At the PBEsol level, NaTl (Fd-3m) shows a formation energy of -0.14 eV per atom. As measured, it has a formation enthalpy of -33.08 kJ/mol (298 K).
At the PBE level, ScAl2Sb3 (P-6m2) shows a density of 5.267 g/cm³, a mean distance to the nearest neighbour of 2.874 Å, a lattice constant a of 4.140 Å, a lattice constant c of 9.861 Å and a mean distance from the Sb site to its 6 nearest neighbours of 2.902 Å.
At the PBEsol level, K2CuMnF6 (Fm-3m, cubic) shows a magnetic moment of 0.40 μB per atom.
According to PW91, Cu2AlGaO4 (P-3m1, trigonal) (biaxially strained by -2% in the (0001) plane) has a theoretical band gap of 1.27 eV. When unstrained CuAl0.5Ga0.5O2 (alloy, R-3m) is measured, the band gap is 2.84 eV (optical absorption).
According to PBE+D3, Bi3SbS6 (R3m) has a theoretical band gap of 0.45 eV.
According to r2SCAN, Pd2In (P63/mmc, hexagonal) has a density of states within about 0.2 eV of the Fermi level of 0.341 states/eV per atom.
At the PW91 level, In2NSb (P3m1, trigonal) shows a theoretical band gap of 0.00 eV.
According to PBEsol, α-gallium oxide (ε_[11-20] = +2.4%, uniaxial) has a mean transverse strain of -0.682 %.
At the HSE06@PBE level, Sn3GeO8 (Cmmm, orthorhombic) shows a theoretical smallest direct gap of 2.297 eV.
At the PBE+D3(BJ) level, SrH4O3 (Pmc21, orthorhombic) (biaxially strained by -0.8% in the (100) plane) (remark: doubtful) shows a hole mass (harmonic mean over directions) of 3.008 m_e.
At the LAK level, CrFeB8 (P2/m, monoclinic) (biaxially strained by -1.2% in the (001) plane) (remark: doubtful: the average over energy may be far from the value at the Fermi level itself, and can even change the other way) shows a density of states within about 0.2 eV of the Fermi level of 0.097 states/eV per atom.
According to SevenNet-l3i5 (machine-learned potential), La2NiZrO6 (P4/mmm, tetragonal) (remark: without LO-TO splitting) has a highest zone-center phonon of 718 cm⁻¹.
At the PET-MAD-S 1.6 (machine-learned potential) level, Ti2W3CN4 (P3m1) (-0.5% biaxial strain in the (0001) plane) shows an energy relative to the unstrained cell of 0.943 meV/atom and a mean in-plane stress, positive in tension of -3.012 GPa.
At the r2SCAN level, HfSiC2 (P63mc) (+1.5% biaxial strain in the (10-10) plane) shows a theoretical band gap of 1.31 eV.
According to revPBE, cubic perovskite PbSnO3 (Pm-3m) has an electron effective mass of 0.27 electron masses.
At the PBEsol level, W4MoN5 (P-6m2, hexagonal) (biaxially strained by -1.6% in the (0001) plane) (remark: doubtful) shows a density of states within about 0.2 eV of the Fermi level of 0.548 states/eV per atom and an energy relative to the unstrained cell of 11.79 meV/atom.
According to PBEsol, Au4VO4 (I-42m, tetragonal) (ε_[001] = +1%, uniaxial) has a mean transverse strain of -0.386 %.
At the mBJ level, chalcopyrite zinc silicon arsenide (ε_biax = -3% in the (100) plane, all other strains zero) shows a hole mass (harmonic mean over directions) of 0.244 m_e.
According to PBE+D3, SnC2O6 (C222, orthorhombic) has an electron effective mass of 0.62 electron masses.
According to PBE+D3(BJ), α-Bi2SeO5 (Aem2) (-0.8% biaxial strain in the (001) plane) has a volume of 16.0 Å³ per atom. When unstrained Bi2SeO5 (Aem2) is measured, the volume is 15.91 Å³/atom (293 K, diffraction).
At the PBE level, a two-dimensional crystal of MgP2TiS6 (remark: not the ground state) shows a lattice constant a of 6.094 Å, a mean distance to the nearest neighbour of 2.171 Å and a height between the outermost atoms of 3.183 Å.
At the revPBE level, Al2AsSb (P3m1) shows a lowest optical phonon at the zone centre (negative if imaginary) of 58.10 cm⁻¹.
At the r2SCAN+D3(BJ) level, Rb2SnBrClI4 (I4mm, tetragonal) shows a volume of 38.9 Å³ per atom.
According to PBE, wurtzite CdS (P63mc) (-2.4% biaxial strain in the (0001) plane, other dimensions held) has a mean distance to the nearest neighbour of 2.526 Å, a shortest distance from Cd to its first shell of neighbours of 2.526 Å and a longest distance from Cd to its first shell of neighbours of 2.534 Å.